* Pd3PtAs8 in R-3: PET-OMAD-S (machine-learned potential) E_f -0.4 eV atom⁻¹
* calcium zirconium sulfide in R32: DFT-PBE E_f -1.7 eV atom⁻¹
* ordered Si0.5Sn0.25Ge0.25 in P4/mmm: DFT-PBEsol (remark: doubtful: it includes the strain energy of another functional's geometry) E_f 0.3 eV atom⁻¹
* KNa2SbS4 in I-42m: DFT (r2SCAN) E_f -1.0 eV atom⁻¹
* ordered LaNi2Si1.5Ge0.5 in Amm2: PET-OMat-S (machine-learned potential) E_f -0.8 eV atom⁻¹
* rock-salt SnTe in Fm-3m: DFT-PBE E_f -0.3 eV atom⁻¹; vs experimental value: formation enthalpy -60.6 kJ/mol (give or take 0.043, at 298 K, by mass spectrometry of the vapour)
* MoPBr in P63mc, atomically thin sheet, 1 layer: r2SCAN+D3(BJ)-ATM E_f -0.2 eV atom⁻¹
* CuSn3O4 in I4mm, atomically thin sheet, 1 layer: DFT (LDA) E_f -1.2 eV atom⁻¹
* ordered Al0.625In0.375P0.25As0.25Sb0.5 in Cm: DFT-PBEsol E_f -0.2 eV atom⁻¹
* FeCo2Pt3 in P4/mmm: MACE-MPA-0 (machine-learned potential) E_f -0.1 eV atom⁻¹
* silver orthovanadate in C2/c: DFT (r2SCAN) (remark: doubtful: it includes the strain energy of another functional's geometry) E_f -1.2 eV atom⁻¹
* MnTiAsSb in P3m1: DFT-PBE E_f -0.4 eV atom⁻¹
* Pb5S4Se in C2/m: DFT (r2SCAN) E_f -0.7 eV atom⁻¹
* zinc-blende Si0.5Ge0.5 in F-43m: DFT-PBEsol E_f 0.0 eV atom⁻¹
* PdSeS in P21/c: DFT-PBE (remark: doubtful: it includes the strain energy of another functional's geometry) E_f -0.2 eV atom⁻¹
* orthorhombic germanium monosulfide: DFT (LDA) (remark: doubtful: it includes the strain energy of another functional's geometry) E_f -0.4 eV atom⁻¹; vs experimental value: formation enthalpy -69 kJ/mol (orthorhombic)
* TaV in Cmmm: PET-OMAD-S (machine-learned potential) E_f 0.1 eV atom⁻¹
* MoReS4 in Pm, atomically thin sheet, 1 layer: PBE+D3(BJ) E_f -0.6 eV atom⁻¹
* In5GaAl3Sb3As6 in P31m: DFT-PBEsol E_f -0.2 eV atom⁻¹
* Cd2SeSO8 in Pm: DFT (LDA) E_f -1.3 eV atom⁻¹
* NiIr2Si6 in Immm: DFT-PBE E_f -0.5 eV atom⁻¹
* Li2TiMoO6 in R3: revPBE (remark: doubtful: it includes the strain energy of another functional's geometry) E_f -2.2 eV atom⁻¹
* anatase hafnium oxide: DFT (r2SCAN) (remark: doubtful: it includes the strain energy of another functional's geometry) E_f -3.9 eV atom⁻¹; vs experimental value: HfO2 (phase not stated): formation enthalpy -271.5 kcal/mol (298 K)
* InGaAl3As5 in Cm: DFT (r2SCAN) (remark: doubtful: it includes the strain energy of another functional's geometry) E_f -0.5 eV atom⁻¹
* ordered NaTa0.5Nb0.5O3 in C2: SevenNet-l3i5 (machine-learned potential) E_f -2.5 eV atom⁻¹
* AuCuAl4 in Cmme: DFT (r2SCAN) (remark: doubtful: it includes the strain energy of another functional's geometry) E_f -0.1 eV atom⁻¹
* Zn3STe2 in I-4m2: DFT (LDA) E_f -0.5 eV atom⁻¹
* Nb2W3S5Se5 in Cm: DFT (r2SCAN) (remark: doubtful: it includes the strain energy of another functional's geometry) E_f -0.9 eV atom⁻¹
* SnPb2Ge8Si3 in Cm: PET-OMat-S (machine-learned potential) E_f 0.2 eV atom⁻¹
* ordered Zr0.2Ti0.8N in C2/m: BLYP (remark: doubtful: it includes the strain energy of another functional's geometry) E_f -1.8 eV atom⁻¹
* ordered Cs2Te2.5Se0.5 in Cm: revTPSS (remark: doubtful: it includes the strain energy of another functional's geometry) E_f -0.8 eV atom⁻¹
* ordered Cd0.5Mg0.5AlGaO4 in Imm2: DFT-PBEsol E_f -2.4 eV atom⁻¹